DFT results

r2SCAN meta-GGA run on trigonal Cd₂BaP₂ in P-3m1, (11-20)-oriented surface, t_film = 4.5 Å finished: ionization potential = 4.07 eV
revPBE run on trigonal Al₆SbAs₅ in P31m, (10-10)-oriented surface, t_film = 18.3 Å finished: ionization potential = 5.05 eV
PBE0@PBE run on tetragonal CdMgTe₂ in I-42d, (110)-oriented surface, t_film = 11.4 Å finished: ionization potential = 6.38 eV
r2SCAN+rVV10 run on rhombohedral Al₂SeS in R3m, atomically thin sheet, 3-layer finished: ionization potential = 5.94 eV
HSE06@PBE run on monoclinic GaTe in C2/m, sheet, 2 layers finished: ionization potential = 5.13 eV [experiment: GaTe (C2/m): ionisation energy 4.95 eV]
HSE06@PBE run on zinc-blende CdTe, (110)-oriented surface, t_film = 11.7 Å finished: ionization potential = 5.69 eV [experiment: ionisation energy 5.78 eV ((110) face)]
HSE06 hybrid DFT run on trigonal Zn₂MgSe₃ in P3m1, (11-20)-oriented surface, t_film = 8.1 Å finished: ionization potential = 6.49 eV
HSE06 hybrid DFT run on GeBi2Te4 in R-3m, sheet, 2 layers finished: ionization potential = 5.11 eV
DFT (PBE) run on tetragonal HfSrO₃, (100)-oriented surface, t_film = 5.7 Å finished: ionization potential = 5.35 eV
DFT-LDA run on brucite-type CdH₂O₂, atomically thin sheet, 2-layer finished: ionization potential = 4.48 eV
HSE06@PBE run on BaSrO4 in Pmn21, (100) surface, 5.1 Å film finished: ionization potential = 4.71 eV
r2SCAN meta-GGA run on ferroelectric orthorhombic HfO₂, (100)-oriented surface, t_film = 5.2 Å finished: ionization potential = 7.72 eV